{"compound": "Sc3GeSe2", "space_group": "Immm", "system": "(103) surface", "method": "r²SCAN", "surface energy γ [J/m^2]": 0.68}
{"compound": "post-titanite CaGe2O5", "method": "r²SCAN, at 300 K with vibrations", "V(300 K) from r2SCAN with phonon contributions [A^3/atom]": 10.97, "measured": "CaGe2O5 (P1): volume 11.28 Å³/atom (diffraction)"}